Computed values

We ran SevenNet-0 (machine-learned potential) on V3Cr5 (space group P4/mmm) (ε_biax = +2% in the (110) plane) and found that its volume per atom is 12 Å³/atom.
When anticotunnite Mg2Ge (ε_biax = -0.8% in the (001) plane) is calculated with GGA-PBEsol, the volume per atom is 20 Å³/atom.
When NbSn2S3Te2Se (space group Cm) is calculated with r²SCAN+D3(BJ), the volume per atom is 27 Å³/atom.
We ran GGA-PBEsol on W2Pt2AlCu (space group P2_1/m) and found that its volume per atom is 15 Å³/atom.
We ran r²SCAN on HfNb2Pd15Si3 (space group Cmmm) (uniaxial strain ∥ [010]: -1.6%) and found that its volume per atom is 15 Å³/atom.
We ran PET-OMat-S (machine-learned potential) on Mg2CoSn (space group P6_3/mmc) (ε_biax = +1% in the (0001) plane) and found that its volume per atom is 19 Å³/atom.
When UGa2 (space group P6/mmm) is calculated with GGA-PBEsol (remark: doubtful: the cell's symmetry or starting geometry may have kept it from a lower structure), the volume per atom is 18 Å³/atom. Measurements on UGa2 (P6/mmm) find a volume of 20.52 Å³/atom (diffraction).
We ran HISS on K2NiCl5 (space group I4mm) and found that its volume per atom is 28 Å³/atom.
When La8In6AlTl (space group Fmm2) is calculated with PET-MAD-S 1.6 (machine-learned potential), the volume per atom is 31 Å³/atom.
When WC (space group Fm-3m) is calculated with r²SCAN, the volume per atom is 10 Å³/atom. In the lab, WC (P-6m2) shows a volume of 10.38 Å³/atom (diffraction).
We ran rev-vdW-DF2 on Po2As2Se (space group R-3m) and found that its volume per atom is 28 Å³/atom.
We ran OFR2 on CoRuNiSi6 (space group P3m1) and found that its volume per atom is 13 Å³/atom.
We ran GGA-PBEsol on Hf3Cr2C4N (space group R3m) (remark: doubtful) and found that its volume per atom is 11 Å³/atom.
When EuAgAl3 (space group I4mm) is calculated with HSE06, the volume per atom is 21 Å³/atom.
When Sr2CuF8 (space group C2/m) is calculated with r²SCAN, the volume per atom is 15 Å³/atom.
We ran TPSS on Tl3AsSe3 (space group R3m) and found that its volume per atom is 30 Å³/atom. When Tl3AsSe3 (R3m) is measured, the volume is 28.50 Å³/atom (diffraction).
When C4Br6 (space group R-3m) (at 4.5 GPa) is calculated with rVV10, the volume per atom is 21 Å³/atom.
When CdHg3Mg4S2Se6 (space group Cm) is calculated with GGA-PBEsol, the volume per atom is 27 Å³/atom.
When TiMo2Al2 (space group P4/mbm) is calculated with PET-OMat-S (machine-learned potential), the volume per atom is 16 Å³/atom.
We ran SevenNet-l3i5+D3(BJ) (machine-learned potential) on SiCl4 (space group I-43m) and found that its volume per atom is 33 Å³/atom.
When MgIn2S4 (space group R-3m) is calculated with rev-vdW-DF2, the volume per atom is 24 Å³/atom. In experiments on MgIn2S4 (Fd-3m), the volume is 21.80 Å³/atom (diffraction).
We ran PET-OMat-S (machine-learned potential) on CoRuP2 (space group P2_1/m) and found that its volume per atom is 13 Å³/atom.
When Y2CuAl (space group P4/mmm) is calculated with GGA-PBEsol, the volume per atom is 21 Å³/atom.
We ran r²SCAN on Hg2Zn3S5 (space group R3m) (uniaxial strain ∥ [1-100]: -3%) and found that its volume per atom is 22 Å³/atom.